Computed values

At the r2SCAN+rVV10 level, AuTe₂Cl [Cmcm] shows a calculated VBM–CBM gap of 0.00 eV.
At the PET-OMat, harmonic, on a structure that the potential relaxed and DFT didn't level, Co₃Ni₂Zn [P4/mmm] shows a MLIP-predicted lowest ω_opt(Γ) (< 0 if imaginary) of 107 cm-1, a MLIP highest zone-center phonon frequency without the non-analytical correction of 254 cm-1, a lowest phonon frequency at cell-doubling wavevectors from a machine-learning potential (negative if imaginary) of 52 cm-1, a frequency of the most unstable phonon mode with a machine-learned interatomic potential (negative, or 0 if all modes are stable) of 0 cm-1, a phonon ω_max (MLIP) of 272 cm-1 and an average phonon frequency from a machine-learning interatomic potential of 185 cm-1.
At the r2SCAN level, Ta₄SiO₁₂ [I4̄] shows a formation enthalpy of -3.08 eV per atom.
At the r2SCAN+rVV10 level, Na3TlBr4 [Pmmm] shows a volumetric mass density of 4.26 g/cm^3, an energy above the lowest-energy combination of other phases of 42 meV/atom and an E_coh of 3.01 eV per atom.
At the r2SCAN level, Ni₄B₃ [C2/c] shows a volumetric mass density of 7.60 g/cm^3, an energy above the lowest-energy combination of other phases of -16 meV/atom, an E_coh of 5.59 eV per atom and a density of states at the Fermi energy of 0.39 per eV per atom. In the lab, it shows a density of 7.43 g/cm³ (monoclinic, theoretical density).
At the r2SCAN level, EuIr₂P [R3̄m] shows an atomic volume of 17.1 A^3/atom.
At the the RPA on formation and cohesion (on PBE's orbitals) level, calcium magnesium nitride [P3̄m1] shows a formation energy from exact exchange plus RPA correlation (EXX+RPA) of -0.93 eV per atom and a cohesive energy in the random-phase approximation of 3.70 eV per atom.
According to r2SCAN, MgCuBe [Imma] has an atomic volume of 12.7 A^3/atom.
At the r2SCAN level, LaMnCo4 [Cmmm] shows a total magnetic moment per atom of 1.63 μB/atom.
According to r2SCAN, ThSe₂S [Pnma] has an atomic volume of 28.6 A^3/atom.
According to HSE06, Tl2ZnBr4 [P21] has a calculated E_g^dir of 4.27 eV.
At the r2SCAN level, NaCl-type thallium iodide shows a calculated VBM–CBM gap of 2.47 eV. In experiments on TlI (Cmcm), the band gap is 2.8 eV.
At the r2SCAN+rVV10 level, AgBaGdTe₃ [Cmcm] shows a formation enthalpy of -1.48 eV per atom.
At the HSE06 level, uranium diarsenide [Cmmm] shows an atomic volume of 25.4 A^3/atom. Experiment gives UAs2 (P4/nmm) a volume of 21.15 Å³/atom (diffraction).
According to diffusion Monte Carlo on cohesion (with LDA's fixed nodes, against r2SCAN), aluminum arsenate [I4₁md] has a cohesive energy correction ΔE_coh from diffusion quantum Monte Carlo of 0.00 eV per atom.
According to HSE06, PbLuAgF6 [P-6] has a calculated E_g^dir of 5.78 eV, a volumetric mass density of 8.06 g/cm^3 and an energy above the lowest-energy combination of other phases of 13 meV/atom.